Computed values

Compound	Space group	System	Theory	Remark	Result	observed
Ca(H2PO2)2	C2/c, monoclinic	-	r2SCAN+rVV10	-	cell volume per atom 12.2 Å³/atom	-
SnO, doped with 10^17.65 cm⁻³ Tl, grown at 475 °C with anion share 1	-	-	VASP (PBEsol with hybrid band edges)	-	log10 of the free hole concentration p in cm⁻³ 17.63; acceptor binding energy 0.0606 eV; supersaturation (μ − μ_sat) -0.286 eV	-
Ru2ZrSn	Fm-3m	-	r2SCAN	-	E_form -0.66 eV/atom	-
30 nm Ge:Ga ([Ga] = 1×10²⁰ cm⁻³) on Ge:P ([P] = 5×10¹⁷ cm⁻³) after a 680 °C/55 s anneal	-	-	VASP (r2SCAN) with the Fermi model	-	active dopant concentration at the surface 10.0 10¹⁹ cm⁻³	-
solid solution of 40 mol% AlSb in GaSb, Be-doped at a level of 10^19.1 cm⁻³, grown under hydrogen (10^−3 bar, 520 °C, anion share 0.5) and thermally annealed at 350 °C	-	-	our DFT code (r2SCAN)	-	log10 of the free hole concentration p in cm⁻³ 19.10; acceptor binding energy 0.0177 eV; common logarithm of the solubility per cubic centimeter 19.85; supersaturation (μ − μ_sat) -0.264 eV	-
CeBe2N2	I4/mmm, tetragonal	-	r2SCAN	-	E_form -1.15 eV/atom	-
ZrSiS	P4/nmm, tetragonal	-	r2SCAN, with faces that PET-OMat relaxed and DFT didn't	-	formation energy of a 5 nm nanoparticle (slabs relaxed with an MLIP only) -1.242 eV/atom	-
SnS, doped with 10^18.75 cm⁻³ Li, grown at 400 °C with anion share 0.8	-	-	our DFT code (r2SCAN)	-	log10 of the free hole concentration p in cm⁻³ 19.65; acceptor binding energy 0.00141 eV; supersaturation (μ − μ_sat) -0.342 eV	-
CsRb2BN2(101)	P42/mnm, tetragonal	another cut	r2SCAN+rVV10	may be polar	γ_surf 0.38 J m-2	-
BaPbOI2(001)	C2/m, monoclinic	-	band alignment in G0W0 (on r2SCAN's bands)	-	quasiparticle ionisation energy (IE) from G_0W_0 7.35 eV; electron affinity χ of the lowest-energy surface from G_0W_0 3.25 eV	-
MgHgO2	R-3m	-	r2SCAN+rVV10	-	computed direct gap E_g^dir 2.80 eV	-
PdZnP	Pnma, orthorhombic	-	r2SCAN	-	computed band-gap energy 0.00 eV	-
GaHf11N12	Amm2, orthorhombic	-	r2SCAN	-	density 11.73 g/cm3; ΔE vs. competing phases 78 meV/atom; E_coh 7.18 eV/atom; density of states at the Fermi level 0.25 per eV per atom	-
TiN: the TiN(001) surface with 1 N, 1 Si and 1 Ti added, structure e4c61a	-	-	our DFT code (PBEsol)	-	total energy change from the initial state -3.60 eV	-
In2Zr4N5	P-3m1, trigonal	-	r2SCAN	-	density 6.69 g/cm3; ΔE vs. competing phases 57 meV/atom; E_coh 6.13 eV/atom; density of states at the Fermi level 0.22 per eV per atom	-
LaH2	P63mc, hexagonal	-	r2SCAN+rVV10	-	cell volume per atom 14.7 Å³/atom	LaH2 (Fm-3m): volume = 15.00 Å³/atom (diffraction)
NaCl-type KI	-	-	DD-RSH-CAM with spin-orbit coupling	-	computed E_g^dir − E_g (DD-RSH-CAM) 0.00 eV	-
WSe2 doped to 10^20.7 cm⁻³ with niobium and grown at 1100 °C with the anion chemical potential a fraction 0.6 of the way from the anion-poor to the anion-rich limit	-	-	HSE06 with charged-cell correction	-	acceptor binding energy 0.139 eV	-
SrAl2S4	I-4	-	r2SCAN	-	E_form -1.64 eV/atom	-
Rb3PSe4	Pnma, orthorhombic	-	r2SCAN+rVV10	-	net magnetization 0.00 μB per atom	-
TaSe2I2	P-1, triclinic	-	HSE06+D3	-	cell volume per atom 28.0 Å³/atom	-
⅔ H + ⅓ CF3 on the C face of 3C-SiC(111) at +0.8% strain	-	-	our DFT code (r2SCAN)	-	E_ea 4.70 eV	-
HO–Si–CH2–Si(NH)–NH2 surface dimer under −1% strain	-	-	VASP (PBE, half hole)	-	shift of the oxygen 1s core level -0.76 eV; shift of the nitrogen 1s core level 0.44 eV; Si 2p core-level shift of the left atom 1.20 eV; Si 2p core-level shift of the right atom 1.26 eV	-
K3PtAs	Cmcm, orthorhombic	-	r2SCAN+rVV10	-	density 4.03 g/cm3; ΔE vs. competing phases 138 meV/atom; E_coh 2.70 eV/atom; density of states at the Fermi level 0.19 per eV per atom	-
SnSe doped to 10^19.58 cm⁻³ with sodium and grown at 450 °C with the anion chemical potential a fraction 1 of the way from the anion-poor to the anion-rich limit	-	-	VASP (PBEsol with hybrid band edges)	in holes, at the solubility limit	log₁₀ of the upper limit on doping in cm⁻³ 19.93	-
CoSi2–Si junction (type B, P fraction 1/3 in atomic layer 2, doping density N = 3 × 10²⁰ cm⁻³)	-	-	PBEsol interface lineup with HSE06 bulk band edges including spin-orbit coupling	-	n-type barrier height φ_Bn 0.442 eV	-
GdRh2B2C	I4/mmm, tetragonal	-	r2SCAN	the magnetic order is undecided	net magnetization 1.16 μB per atom	-
Na3ErCl6	P21/c, monoclinic	-	r2SCAN+rVV10	-	E_form -2.37 eV/atom	-
Ba3Lu2O5Se	P4/mmm, tetragonal	-	HSE06	-	computed direct gap E_g^dir 3.66 eV	-
Cs2Pd6Tl3Pb7	Pm, monoclinic	-	r2SCAN+rVV10	-	cell volume per atom 26.5 Å³/atom	-
TmPdAs	Pnma	-	r2SCAN	-	density 10.46 g/cm3; ΔE vs. competing phases 9 meV/atom; density of states at the Fermi level 0.02 per eV per atom	-
Na2SiO2(OH)2	C2, monoclinic	-	r2SCAN	-	density 2.52 g/cm3; ΔE vs. competing phases 48 meV/atom; E_coh 4.55 eV/atom	-